Mg4Zn4TeSe7 [Pm] | HSE06@PBE | calculated energy band gap: 1.88 eV
In₂PSb, (11-20) thin film, film thickness ~9 Å, {110}-oriented with respect to the parent cubic axes, Bi in place of the outermost Sb | DFT-HSE06 | calculated energy band gap: 1.36 eV
GaAl₂N₃(11-20) slab [P3m1], 4.7 Å thick film | DFT-PBEsol | calculated energy band gap: 1.47 eV [lab value: GaAl2N3 (alloy, P63mc): band gap = 4.87 eV (film, optical transmittance and reflectance)]
RbFeCl₃ [P6₃/mmc] | DFT-HSE06 | calculated energy band gap: 3.04 eV